With DFT-PBE, we obtain for SiSH2 (P4/mmm) (remark: doubtful; without LO-TO splitting) a top optical phonon of 1348 cm⁻¹. Calculations on TaNbC2 (R-3m) (+3% biaxial strain in the (0001) plane) with DFT-PBEsol yield a density of states within about 0.2 eV of the Fermi level of 0.363 states/eV per atom and a mean Fermi velocity of 7.100 10⁵ m/s. With SevenNet-0 (machine-learned potential), we obtain for Mn1 O7 Sb2 Zn1 (#5) a lowest optical phonon at the zone centre (negative if imaginary) of 75.92 cm⁻¹. With DFT-HSE06, we obtain for O8 Ti3 Zr1 (#21) (-1.5% (010) biaxial strain) a calculated band gap of 3.84 eV. As measured, unstrained GeO2 (rutile, P42/mnm) has a band gap of 4.68 eV (10 K, optical absorption). Calculations on α-cristobalite germania (#92) (+1% [110] uniaxial strain) with WC yield a calculated smallest direct gap of 3.527 eV. Calculations on S1 Se3 Sn2 (#164) (+1.5% (0001) biaxial strain) with PBE0@PBE yield a calculated smallest direct gap of 1.864 eV. With PBE+D3(BJ), we obtain for Pt1 Ta1 Te4 (#10) a density of 9.435 g/cm³, a mean distance to the nearest neighbour of 2.736 Å, a lattice constant a of 5.820 Å, a lattice constant b of 3.843 Å, a lattice constant c of 6.978 Å and a β of the conventional cell of 91.19 °. Calculations on Ge4 S1 Se2 Te1 (#6) (-1.5% [010] uniaxial strain) with rev-vdW-DF2 yield a calculated band gap of 0.48 eV. Experiment gives BiFeO3 (perovskite) a saturation moment per atom of 0.01 μB (in a saturating field, 5 K, weak ferromagnetism of canted antiferromagnet, epitaxial film, SQUID magnetometry). With DFT-PBE, we obtain for R-phase bismuth ferrite (-3% (0001) biaxial strain) (remark: not the ground state) a net moment of 0.67 μB per atom. Calculations on Hg1 Mg1 O3 Sn1 (#25) (P = 12 GPa) with DFT-PBEsol (remark: doubtful) yield a density of states within about 0.4 eV of the Fermi level of 0.110 states/eV per atom. Calculations on B2 CoAl (Pm-3m) with LAK yield a density of states within about 0.2 eV of the Fermi level of 0.324 states/eV per atom. Calculations on HfTe$_{2}$ (hafnium ditelluride) (#227) with PET-OMAD-S (machine-learned potential) (remark: without LO-TO splitting) yield a top optical phonon of 173 cm⁻¹. In the lab, CdGeAs2 (I-42d) shows a highest zone-centre phonon of 274 cm⁻¹ (at room temperature, by Raman scattering, on a slice of an ingot). Calculations on chalcopyrite cadmium germanium arsenide (#122) (+1.5% (001) biaxial strain) with MACE-MPA-0 (machine-learned potential) (remark: without LO-TO splitting) yield a top optical phonon of 229 cm⁻¹. Calculations on Ni1 Pd1 (#12) with DFT-r2SCAN yield a calculated band gap of 0.00 eV. Calculations on Ca1 Hf2 O6 Sr1 (#123) (P = 12 GPa) with DFT-PBE yield a calculated band gap of 3.82 eV. Calculations on Mo4 S1 Te7 (#8) with rev-vdW-DF2 (remark: doubtful) yield a hole mass (harmonic mean over directions) of 2.950 m_e.